Crystal, Space group, System, Functional, Remark, Result, measured
TiO2, "Pa-3, cubic", lattice fixed to that of SnO2, AM05+SOC, -, theoretical lowest direct band-gap energy E_dir 1.322 eV, "unstrained TiO2 (anatase, I41/amd): smallest direct gap = 3.98 eV (experiment quoted from earlier work)"
MoFeGa2Ge2, "P-4m2, tetragonal", under uniaxial strain of -0.8% in the [100] direction, DFT (LDA), -, total magnetic moment per atom 0.34 Bohr magnetons per atom, -
WSi2C3, P3m1, -, SevenNet-0 (machine-learned potential), -, ΔHf 0.01 eV/atom, -
NaLiHg, "P-6m2, hexagonal", -, DFT (r2SCAN), -, ΔHf -0.18 eV/atom, -
HgZn5S4Se2, "Cm, monoclinic", -, DFT (PBE), -, electron effective mass 0.12 m_0, -
RuCo2Pt3Ni2, "P4mm, tetragonal", -, DFT (PBEsol), -, ΔHf -0.02 eV/atom, -
TaNbP2, Imm2, -0.8% biaxial strain in the (001) plane, SevenNet-l3i5 (machine-learned potential), without LO-TO splitting, maximum zone-center phonon frequency (no LO-TO splitting) 329 cm⁻¹, -
PdPtSbAs, P3m1, -, PET-MAD-S 1.6 (machine-learned potential), without LO-TO splitting, maximum zone-center phonon frequency (no LO-TO splitting) 185 cm⁻¹, -
BaS, P63/mmc, started as NiAs type, DFT (LDA), -, ΔHf -2.15 eV/atom, "BaS (Fm-3m): formation enthalpy = -460 kJ/mol, or -2.38 eV/atom (298 K)"
AuCuBr2, "P-4m2, tetragonal", lattice fixed to that of AgCuBr2, PBE+D4, doubtful: the gap is so narrow that the bands may be crossed or inverted, theoretical lowest direct band-gap energy E_dir 0.058 eV, -
Sn5MgO6, P4mm, -, r2SCAN+D3(BJ), -, theoretical electronic band gap 0.57 eV, -
PdPtNi6, "P4/mmm, tetragonal", -, PET-OMat-S (machine-learned potential), -, ΔHf -0.03 eV/atom, -
Ba2ZrTiO6, P4/mmm, -, GW (G0W0 from PBE), -, theoretical lowest direct band-gap energy E_dir 3.353 eV, -
InGaNAs, "P3m1, trigonal", -, DFT (PBEsol), -, average DOS within approximately ±0.2 eV of the Fermi level 0.111 states/eV per atom, -
Ti2InCN2, "Cm, monoclinic", under uniaxial strain of -1% in the [100] direction, DFT (PBE), -, cell volume per atom 11.1 Å³ per atom, -
Pb2TiSnO6, P4/mmm, -, hybrid DFT (HSE06), -, theoretical electronic band gap 3.08 eV, -
VPt2S3Se3, "P3m1, trigonal", lattice fixed to that of SnPt2S3Se3, rev-vdW-DF2, -, total magnetic moment per atom 0.13 Bohr magnetons per atom, -
BaSrTi2O6, Cm, +1.5% biaxial strain in the (001) plane, PBE0, -, theoretical electronic band gap 4.36 eV, "Ba0.5Sr0.5TiO3 (alloy, Pm-3m): optical gap = 3.05 eV (film, spin-coated at 5500 rpm on Si(100), annealed 850 C, reflectance Tauc plot)"
AlSc2InN4, "I4/mmm, tetragonal", -, PBEsol+SOC, -, theoretical electronic band gap 0.70 eV, -
BaSe, "P6_3/mmc, hexagonal", relaxed at 0.5 GPa from wurtzite, r2SCAN+D3(BJ), -, cell volume per atom 43.7 Å³ per atom, BaSe (Fm-3m) at ambient pressure: volume = 35.94 Å³/atom (diffraction)
Ba3SrTa2O9, "P6_3/mmc, hexagonal", -, DFT (r2SCAN), -, cell volume per atom 16.7 Å³ per atom, volume = 16.34 Å³/atom (diffraction)
YSc2InN4, "Cccm, orthorhombic", -, PET-MAD-S 1.6+D3(BJ) (machine-learned potential), -, incompressibility 180 GPa, -
CoNiAl, "P3m1, trigonal", -, SCAN, -, average DOS within approximately ±0.2 eV of the Fermi level 0.767 states/eV per atom; average band velocity magnitude at EF 3.099 10⁵ m/s; spin polarisation in the vicinity of the Fermi level -50.54 %; largest on-site spin moment 1.661 Bohr magnetons, -
LaLuTa2O8, "P2, monoclinic", lattice fixed to that of YLuTa2O8, DFT (PBEsol), doubtful, hole eff. mass (directional harmonic avg.) 1.467 m_0, -
Rb2TaNbO6, Pm, -, DFT (PBEsol), -, ρ 6.776 g cm⁻³; nearest-neighbor distance averaged over all atoms 2.102 angstrom; length of lattice vector a 4.064 angstrom; unit-cell edge length b 4.006 angstrom; lattice parameter c 8.142 angstrom; conventional unit cell angle β 90.13 °, -
Mg3S2Se, "Immm, orthorhombic", -, DFT (PBEsol), -, ΔHf -1.40 eV/atom, -
Ru5GeSi4, R-3m, +3.6% shear strain between [1-100] and [11-20], DFT (LDA), -, average DOS within approximately ±0.2 eV of the Fermi level 0.148 states/eV per atom, -
SrCaTa2O6, "Imm2, orthorhombic", "biaxial ε∥ = -3.6%, (001) plane", DFT (PBEsol), -, cell volume per atom 12.1 Å³ per atom, -
Ca3FeN3, P63/m, -0.5% biaxial strain in the (0001) plane, DFT (r2SCAN), -, average DOS within approximately ±0.4 eV of the Fermi level 0.221 states/eV per atom; largest on-site spin moment 2.061 Bohr magnetons, -
rutile NbO2, "P4_2/mnm, tetragonal", -, vdW-DF2, -, theoretical electronic band gap 0.00 eV, NbO2 (I41/a): band gap = 0.88 eV
ordered Cd0.875Hg0.125S, "Cm, monoclinic", -, DFT (PBEsol), -, cell volume per atom 24.9 Å³ per atom, -
Fe2Pt3, "R-3m, rhombohedral", FM ordering, rev-vdW-DF2, doubtful, cell volume per atom 14.2 Å³ per atom, -